HSE06@PBE predicts that MgZn2O3 [P3m1, trigonal] (at p = 4 GPa) has a calculated smallest direct gap of 3.037 eV. Experiment gives MgZn2O3 (alloy, P63mc) a band gap of 3.99 eV (film, optical transmission).
PBEsol gives KLiTaNbO6 [R3, rhombohedral] a calculated smallest direct gap of 2.796 eV.
GLLB-SC gives ZrO2 [P42/nmc, tetragonal] (+2.4% uniaxial strain parallel to [001]) a calculated smallest direct gap of 7.375 eV. Experimentally, ZrO2 (tetragonal, P42/nmc) has a smallest direct gap of 5.87 eV (film, nanostructure, 5 nm layers in Al2O3 nanolaminate, Al2O3 absorption subtracted, optical transmission and reflection).
HSE06@PBE gives K6ZnS4 [P63mc, hexagonal] (lattice parameters set to K6ZnSe4 values) a calculated smallest direct gap of 2.716 eV.
PBE0@PBE predicts that RbLuAsI [R3m] (at 4 GPa) has a calculated smallest direct gap of 3.209 eV.
GW (G0W0@PBEsol) gives MgTiO3 [P4mm] a calculated smallest direct gap of 5.096 eV. In experiments on MgTiO3 (geikielite, R-3), the band gap is 3.7 eV.
HSE06 predicts that a sheet of In2SbI has a calculated smallest direct gap of 1.789 eV.
PBE predicts that TiSi3O8 [C2/m, monoclinic] has a calculated smallest direct gap of 1.786 eV.
HSE06 predicts that In2Al2As2SbP [Pm] (-2% biaxial strain in the (100) plane) has a calculated smallest direct gap of 1.058 eV.
GLLB-SC predicts that ordered Hg0.5Zn0.5S [R3m, rhombohedral] ((0001) biaxial strain, ε = +3%) has a calculated smallest direct gap of 1.121 eV.
PBE predicts that Sr2OI2 [Ibam, orthorhombic] ((100) biaxial strain, ε = +0.5%) has a calculated smallest direct gap of 3.289 eV.
HSE06@PBE gives MoSeTe [P-6m2, hexagonal] (under +4.5% shear between [11-20] and [0001]) a calculated smallest direct gap of 0.797 eV.
GLLB-SC gives ordered ZnS0.5Te0.5 [P-4m2, tetragonal] ((001) biaxial strain, ε = -3%) a calculated smallest direct gap of 1.588 eV.
GW (G0W0@PBE) gives ZnSe a calculated smallest direct gap of 2.387 eV. In experiments on it, the band gap is 2.8 eV (0 K).
LDA gives wurtzstannite Ag2ZnSnS4 a calculated smallest direct gap of 0.226 eV.
LDA gives ordered Sn0.75Ge0.25O2 [P2, monoclinic] (+2% [010] uniaxial strain, lateral dimensions fixed) a calculated smallest direct gap of 1.046 eV.
PBEsol gives ordered Mg0.5Zn0.5O [P3m1, trigonal] a calculated smallest direct gap of 1.582 eV. Experiment gives Mg0.5Zn0.5O (alloy, P63mc) a band gap of 4.5 eV (film).
HSE06+D3(BJ) predicts that ordered Ge0.5Si0.5O2 [C2221, orthorhombic] has a calculated smallest direct gap of 6.307 eV.
HSEsol gives MgCd2Zn5Te8 [P3m1] a calculated smallest direct gap of 1.604 eV.
LDA (VWN) predicts that BiP [R3m, rhombohedral] (remark: doubtful: the gap is so narrow that the bands may be crossed or inverted) has a calculated smallest direct gap of 0.214 eV.
HSEsol gives Y3Sc2InN6 [P2/m, monoclinic] (-1.5% uniaxial strain parallel to [100]) a calculated smallest direct gap of 1.423 eV.
HSE06@PBE gives Cd4SSe2Te [Pm, monoclinic] ((001) biaxial strain, ε = +2%) a calculated smallest direct gap of 1.015 eV.
PBE0@PBE gives CuPt-ordered Ga0.5Al0.5As (at p = 1.5 GPa) a calculated smallest direct gap of 2.377 eV.
HSE06@PBE gives SnGe3Si2N8 [Pm, monoclinic] ((001) biaxial strain, ε = +1.5%) a calculated smallest direct gap of 3.882 eV.
GLLB-SC gives an atomically thin sheet of ordered InTe0.25S0.75 a calculated smallest direct gap of 3.090 eV.
HSE06 predicts that ZnSiN2 [P3m1, trigonal] (at p = 4.5 GPa) has a calculated smallest direct gap of 1.981 eV.
HSE06 predicts that Sc5AlN6 [P3m1, trigonal] (lattice parameters set to In5AlN6 values) has a calculated smallest direct gap of 4.279 eV.
HSE06@PBE predicts that AgGaSeTe [Cc] (+2.4% biaxial strain in the (001) plane) has a calculated smallest direct gap of 1.092 eV.
HSE06@PBE predicts that ordered Al0.5Ga0.5F3 [R-3, rhombohedral] has a calculated smallest direct gap of 8.090 eV.
PBEsol gives β-Si3N4 [P63/m, hexagonal] ((0001) biaxial strain, ε = +2.4%) a calculated smallest direct gap of 4.334 eV. When unstrained Si3N4 (γ, spinel, Fd-3m) is measured, the band gap is 5.05 eV.
PBE0@PBE predicts that InGaAl2N4 [P3m1, trigonal] has a calculated smallest direct gap of 2.728 eV.
HSE06 predicts that AlPS4 [I222, orthorhombic] has a calculated smallest direct gap of 3.741 eV.